HgTi<sub>2</sub>Si<sub>2</sub>N<sub>5</sub> (No. 166) was studied in r2SCAN+rVV10, where its mass per unit volume equals 6.06 g cm⁻³, its atomisation energy per atom equals 5.79 eV per atom and its total DOS at the Fermi energy equals 0.16 per eV per atom.
HfTiH<sub>3</sub> (No. 28) was studied in DFT (r2SCAN), where its heat of formation equals -0.50 eV per atom.
Zr6RuSb2 (P-62m) was studied in DFT (r2SCAN), where its total magnetic moment per atom equals 0.00 Bohr magnetons per atom.
Within hybrid DFT (HSE06), Mg<sub>2</sub>WRe<sub>2</sub>O<sub>12</sub> (No. 60) is found to have a theoretical minimum direct band gap of 4.59 eV.
Within r2SCAN, for the best-conducting or the mean polarisation, Li<sub>2</sub>Sc<sub>3</sub>O<sub>5</sub> (No. 12) is found to have a photon energy at which the imaginary part of the interband dielectric function reaches 1 (highest-conductivity polarization or polarization average) of 5.45 eV and a lowest plasmon excitation energy (polarization-averaged or polarized along the best-conducting direction) of 2.15 eV.
Within DFT (PBEsol), Sr<sub>3</sub>Au<sub>4</sub> (No. 148) is found to have a mass per unit volume of 9.67 g cm⁻³ and a total DOS at the Fermi energy of 0.40 per eV per atom.
Within the Wannier-Mott model (on r2SCAN's masses and permittivity), Cu<sub>2</sub>SiS<sub>3</sub> (No. 36) is found to have an effective Bohr radius of the Mott-Wannier exciton of 11.2 angstrom and an excitonic binding energy E<sub>B</sub> from the Mott–Wannier model of 0.085 eV.
Within r2SCAN+rVV10, CuTe<sub>2</sub>I (No. 14) is found to have a V/N of 31.4 Å^3/atom. Experimentally, CuTe2I (P21/c) has a volume of 30.99 Å³/atom (diffraction).
Within Boltzmann equation in PET-OMat, on a structure that the potential relaxed and DFT didn't, Sc<sub>2</sub>NiSb<sub>2</sub> (No. 115) (temperature: 300, grain: 50) is found to have a mean phonon thermal conductivity κ<sub>ph</sub> at 300 K from the Peierls-Boltzmann equation with a learned interatomic potential of 7.37 W/(m K), a largest eigenvalue of the κ<sub>l</sub> tensor at 300 K (MLIP + BTE) of 7.67 W/(m K), a smallest principal value of the MLIP-based BTE lattice thermal conductivity tensor at 300 K of 6.78 W/(m K), a MLIP-based Boltzmann-transport lattice thermal conductivity anisotropy (highest/lowest direction) at 300 K of 1.13, a mean phonon thermal conductivity κ<sub>ph</sub> at 300 K for isotopically pure material (Boltzmann transport, machine-learned force field) of 7.43 W/(m K) and a MLIP-BTE average phonon linewidth normalized by frequency at 300 K of 1.0 %.
Within DFT (r2SCAN), RbAu(IO3)4 (P1) is found to have a mass per unit volume of 5.28 g cm⁻³, a formation energy with respect to competing phases of -6 meV per atom and an atomisation energy per atom of 2.86 eV per atom.
Within r2SCAN+rVV10, Rb<sub>2</sub>MgCl<sub>4</sub> (No. 139) is found to have a heat of formation of -2.31 eV per atom.
Within DFT (PBEsol), RbNbBr<sub>2</sub>Cl<sub>4</sub> (No. 2) is found to have a mass per unit volume of 3.38 g cm⁻³.
ScNi<sub>4</sub>Au (No. 216) was studied in DFT (r2SCAN), where its smallest principal plasma frequency ħω_p equals 3.35 eV, its solar absorptance of a flat surface equals 36 %, its −Re(ε)/Im(ε) at a wavelength of 633 nm equals 0.63, its reflectivity R(λ = 633 nm) equals 69 % and its luminous transmittance in daylight (10 nm film) equals 26 %.
Within r2SCAN+rVV10, LiTlTe (No. 62) is found to have a total magnetic moment per atom of 0.00 Bohr magnetons per atom.
Within DFT (PBEsol), Cs2LiTlF6 (Fm-3m) is found to have a total magnetic moment per atom of 0.00 Bohr magnetons per atom.
Within DFT (r2SCAN), Mg<sub>3</sub>TiN<sub>3</sub>F (No. 160) is found to have a bulk modulus B<sub>0</sub> of 147 GPa.
Within DFT (r2SCAN), delta-yttrium dihydride (No. 225) is found to have a lowest optical phonon frequency ω<sub>opt</sub>(Γ) of 924 cm^-1 and a highest zone-centre vibrational wavenumber excluding the longitudinal-optical (LO) shift of 1131 cm^-1.
Sr2HfZrO6 (P21/c) was studied in DFT (r2SCAN), where its V/N equals 13.8 Å^3/atom.
KNaCdO<sub>2</sub> (No. 62) (temperature: 300) was studied in Boltzmann equation in PET-MAD, on a structure that the potential relaxed and DFT didn't, where its mean phonon thermal conductivity κ<sub>ph</sub> at 300 K from the Peierls-Boltzmann equation with a learned interatomic potential equals 1.15 W/(m K), its largest eigenvalue of the κ<sub>l</sub> tensor at 300 K (MLIP + BTE) equals 1.39 W/(m K), its smallest principal value of the MLIP-based BTE lattice thermal conductivity tensor at 300 K equals 0.81 W/(m K), its MLIP-based Boltzmann-transport lattice thermal conductivity anisotropy (highest/lowest direction) at 300 K equals 1.72, its mean phonon thermal conductivity κ<sub>ph</sub> at 300 K for isotopically pure material (Boltzmann transport, machine-learned force field) equals 1.15 W/(m K) and its MLIP-BTE average phonon linewidth normalized by frequency at 300 K equals 4.5 %.
Within DFT (r2SCAN), HfCuGe (No. 139) is found to have a mass per unit volume of 10.96 g cm⁻³, a formation energy with respect to competing phases of -54 meV per atom, an atomisation energy per atom of 5.26 eV per atom and a total DOS at the Fermi energy of 0.24 per eV per atom.
Na<sub>2</sub>TlAgF<sub>6</sub> (No. 146) was studied in DFT (r2SCAN), where its electronic dielectric constant equals 2.62, its lowest optical phonon frequency ω<sub>opt</sub>(Γ) equals 74 cm^-1, its maximum phonon frequency ω<sub>max</sub> at Γ (with NAC) equals 438 cm^-1 and its average frequency of the IR-active modes equals 149 cm^-1.
Within PBEsol, at 300 K with vibrations, Ba<sub>3</sub>BiN (No. 194) is found to have a V(300 K) from PBEsol including phonons of 33.29 Å^3/atom.
Nb2Pd2Ga (I4/mmm) was studied in DFT (r2SCAN), where its mass per unit volume equals 9.84 g cm⁻³, its atomisation energy per atom equals 5.19 eV per atom and its total DOS at the Fermi energy equals 0.43 per eV per atom.
Within G0W0@r2SCAN, NaLiSi2C4 (P3m1) is found to have a theoretical direct–fundamental quasiparticle gap difference (G₀W₀, electron–hole interaction neglected) of 0.00 eV.
MnMoN<sub>2</sub> (No. 160) was studied in DFT (r2SCAN), where its largest principal effective mass of holes equals 1.45 mₑ, its splitting between the top two valence bands at the VBM equals 0.53 eV, its minimum interband spacing to the next-higher band over near-edge electron states equals 0.12 eV and its smallest separation ΔE<sub>min</sub> to the next band for near-edge hole states equals 0.44 eV.
Within hybrid DFT (HSE06), BiO(NO3) (Cm) is found to have a theoretical band gap E<sub>g</sub> of 2.46 eV.
Within r2SCAN+rVV10, from the Fermi surface, Zr<sub>6</sub>P<sub>2</sub>O (No. 12) is found to have an average plasma frequency ω<sub>p</sub> of 2.83 eV.
Within DFT (r2SCAN), Cu<sub>10</sub>ZnNiTe<sub>8</sub> (No. 81) is found to have a V/N of 20.6 Å^3/atom.
Within anisotropic Eliashberg theory in PBEsol, RaMg (No. 221) is found to have a superconducting transition temperature from anisotropic Eliashberg theory of 0.0 K.
Within DFT (r2SCAN), Ac<sub>2</sub>Pd<sub>5</sub>Ag (No. 139) is found to have a total magnetic moment per atom of 0.00 Bohr magnetons per atom.
Cs<sub>3</sub>CuTiS<sub>4</sub> (No. 13) was studied in DFT (r2SCAN), where its theoretical minimum direct band gap equals 2.26 eV.
Within r2SCAN+D4, CuHS (No. 13) is found to have a lowest optical phonon frequency ω<sub>opt</sub>(Γ) of 32 cm^-1 and a maximum phonon frequency ω<sub>max</sub> at Γ (with NAC) of 2545 cm^-1.